Simulation summary

Cd3SSe2 (Cm, #8), neutral Cd vacancy defect (site 1 of 6), 36-atom cell / r2SCAN+D3(BJ) (remark: doubtful: the moment doesn't fit the electron count, so bands are partly filled on this k-mesh) / computed widest gap near the Fermi level 1.215 eV / computed gap between filled and empty levels 0.000 eV
Ge2N2O (Cmc21) / B3LYP / computed band gap 4.60 eV
Bi2Au (Fm-3m, #225), (111)-oriented surface, 4.1 Å film / r2SCAN+D4 (remark: doubtful: it includes the strain energy of another functional's geometry) / surface energy 0.49 J/m²
SiC (P3m1, #156), N incorporated on the C sublattice (site 2 of 5), 1 in 20 / RPBE (remark: doubtful: it includes the strain energy of another functional's geometry) / substitution energy -0.12 eV
Sn2GeSi (P3m1, #156), (11-20)-oriented surface, 4.3 Å film, hydrogen-capped / DFT (PBEsol) / surface energy relative to the bulk and H2 molecules 0.124 J/m²
SiGe (I-4m2, #119), (100)-oriented surface, 7.9 Å film, hydrogen-capped / DFT (PBEsol) / distance between the film's outermost nuclei other than H 5.896 Å / shortest distance between two atoms other than H 2.349 Å
Pt3IrSi4 (Pm, #6), Zn incorporated on the Si sublattice (site 4 of 4), 1 in 16 / DFT (PBE) / lattice constant a 5.542 Å / lattice constant b 3.588 Å / lattice constant c 6.083 Å / mean distance from the doped site to its 8 nearest neighbours 2.650 Å / change in volume per atom 0.185 %
wurtzite AlN, (10-10)-oriented surface, 16.3 Å film / DFT (r2SCAN) / ionization potential 5.84 eV [observed: AlN (P63mc): ionisation energy 9.5 eV (air-exposed epitaxial film, unchanged after sputter and anneal, synchrotron ARUPS)]
t-ZrO2, Bi incorporated on the Zr sublattice, 1 in 8 / DFT (PBEsol) / net spin moment of the cell 1 μB / largest spin moment on one atom 0.118 μB
Ge5SiAsP5 (Cm, #8), 2D sheet, 2 layers / r2SCAN+D3(BJ) / cleavage energy 0.36 J/m²
Ga3InS4 (P3m1, #156), neutral S vacancy defect (site 4 of 4), 32-atom cell / PBE+D3(BJ) / computed widest gap near the Fermi level 0.821 eV / computed gap between filled and empty levels 0.821 eV
AlGa2N2P (Cm, #8), Cd incorporated on the Ga sublattice (site 2 of 4), 1 in 8 / DFT (PBE) / computed gap between filled and empty levels 0.000 eV
Pb2Cs2Cl3IBr2 (Pmm2, #25) / DFT-LDA / energy of formation -1.53 eV per atom
MnP-type NiSi (Pnma, #62), (001)-oriented surface, 8.4 Å film / DFT (PBEsol) (remark: doubtful: it includes the strain energy of another functional's geometry) / surface energy 2.16 J/m²
ZnSrNF (P4/nmm, #129), (100)-oriented surface, 5.5 Å film / DFT (PBE) (remark: doubtful: it includes the strain energy of another functional's geometry) / surface energy 0.65 J/m²
BiSb3SeTe5 (Cm, #8), neutral Sb antisite on the Te site (site 2 of 5), 30-atom cell / PBE+D3(BJ) / mean outward shift of the defect site's first shell of neighbours -0.114 Å / largest shift of a host atom 0.116 Å
hexagonal GaP, (10-10)-oriented surface, 6.7 Å film / DFT (PBE) / ionization potential 5.33 eV [observed: GaP (F-43m): ionisation energy 5.83 eV (photothreshold)]
CuScTe2 (P3m1, #156), (11-20)-oriented surface, 4.2 Å film / MACE-MPA-0 (machine-learned potential) / surface energy 0.26 J/m²
In3Sb3Se4S2Te3, 2D sheet / PBE+D3 / computed band gap 0.79 eV
pyrite-type MgTe2, (111)-oriented surface, 12.3 Å film / DFT (PBE) / electron affinity 4.85 eV
Sn2Ge2SSe3 (Pm, #6), 2D sheet, 2 layers / DFT-LDA (remark: doubtful) / electron affinity 3.55 eV
VTiO4 (Cmmm), (100) surface, 6.5 Å film / DFT-LDA / computed band gap 0.00 eV
Pb2SeTe (P-1, #2), P incorporated on the Se sublattice, 1 in 8 / DFT (PBEsol) / computed widest gap near the Fermi level 0.340 eV / computed gap between filled and empty levels 0.000 eV [observed: undoped PbSe0.5Te0.5 (alloy, Fm-3m): band gap 0.3 eV (300 K, optical gap)]
Cu2SrAs2 (P-3m1, #164), S incorporated on the As sublattice, 25% S / DFT (PBEsol) / density of states within about 0.4 eV of the Fermi level 0.510 states/eV per atom